Formula; Space group; Case; Method; Remark; Result; lab value
Mo3WNb; Fmm2; -1% equibiaxial strain in (001); PBEsol; -; "lattice parameter along the a axis 3.127 Å; length of lattice vector b 4.427 Å; c 22.56 Å; calculated density 12.01 g/cm³; average nearest-neighbor distance 2.709 Å; d_min(Mo–first shell) 2.707 Å"; -
ilmenite SnMgO3; -; -; r2SCAN; -; conduction-band effective mass 0.32 m_e; -
defect chalcopyrite Ga2CdSe4; -; +3% equibiaxial strain in (001); mBJ; -; hole effective mass mh* harmonically averaged over directions 0.795 m_e; -
Sn2PbSrO6; P4/mmm; -; PBEsol; -; ΔEf -1.88 eV atom⁻¹; -
C15 Bi2K; -; -; PET-OMAD-S (machine-learned potential); -; ΔEf -0.33 eV atom⁻¹; -
α-MnTe; P63/mmc; -; PET-OMat-S (machine-learned potential); not the ground state; average volume per atom 23.2 Å³/atom; volume = 25.08 Å³/atom (diffraction)
ZnLiF3; Pm-3m; -; r2SCAN; -; ΔEf -2.29 eV atom⁻¹; -
B2NP; R3m; -2.4% equibiaxial strain in (0001); PET-OMAD-S (machine-learned potential); -; lowest optical phonon frequency at Γ (imaginary shown as negative) 280.5 cm^-1; -
SnCu2S3; Cc; -; PBEsol; -; "lattice parameter along the a axis 6.596 Å; length of lattice vector b 11.42 Å; c 6.619 Å; calculated density 4.839 g/cm³; average nearest-neighbor distance 2.295 Å; conventional unit-cell parameter β 109.7 deg"; a = 6.653, b = 11.537, c = 6.665 Å (single crystal, single-crystal X-ray diffraction, on the paper's own axes), density = 4.708 g/cm³ (monoclinic, X-ray density)
CrS2; Fd-3m; -; PET-OMat-S (machine-learned potential); -; average volume per atom 17.9 Å³/atom; -
ordered Hf0.4Ti0.6C; R-3m; -; PBE; -; ΔEf -0.90 eV atom⁻¹; -
ordered SrHf0.5Zr0.5O3; P4/mmm; -; PBE; -; bulk elastic modulus 156 GPa; -
NiCu2O4; Imma; -0.5% equibiaxial strain in (001); MACE-MPA-0 (machine-learned potential); doubtful: it relaxed to a cell whose proportions differ from the given one's by over 8%; "strain energy per atom 0.207 meV per atom; mean in-plane stress σ∥ (positive = tensile) -0.618 GPa"; -
Fe2GaAs; P21; +2% biaxial strain in the (001) plane; optB88-vdW; -; theoretical band-gap energy 0.00 eV; -
VTaN2; P3m1; -; SevenNet-0 (machine-learned potential); -; average volume per atom 11.5 Å³/atom; -
VTiO3; R-3; +1% equibiaxial strain in (0001); PBE; not the ground state; "highest spin moment of any atom 1.461 μB; strain energy per atom 1.789 meV per atom; mean in-plane stress σ∥ (positive = tensile) 2.614 GPa"; -
Al3GaIn2N6; P31m; P31m ordering, 67% unlike pairs; PBE; -; "lattice parameter along the a axis 5.690 Å; c 5.358 Å; calculated density 5.132 g/cm³; average nearest-neighbor distance 1.952 Å"; -
AgMn; Pm-3m; -; RPBE; not the ground state; bulk elastic modulus 80 GPa; -
ordered Mg0.5Zn0.5Te; P3m1; -; PBEsol; without LO-TO splitting; highest-frequency Γ mode without LO–TO splitting 290 cm^-1; -
WK2O4; C2/m; -0.8% equibiaxial strain in (001); PBEsol; -; lowest optical phonon frequency at Γ (imaginary shown as negative) 26.70 cm^-1; -
Hg2Cd4SeS5; P3m1; +4.5% biaxial strain parallel to (11-20), zero out-of-plane strain; r2SCAN; -; "strain energy per atom 39.13 meV per atom; mean in-plane stress σ∥ (positive = tensile) 4.843 GPa"; -
PdCr4Ho9; P63/mmc; -; PBE; -; ΔEf 0.09 eV atom⁻¹; -
ordered In0.125Al0.875N; Cm; -; mBJ; -; conduction-band effective mass 0.37 m_e; -
B2 RuSc; Pm-3m; -3% uniaxial strain parallel to [110]; PBEsol; -; lowest optical phonon frequency at Γ (imaginary shown as negative) 212.7 cm^-1; -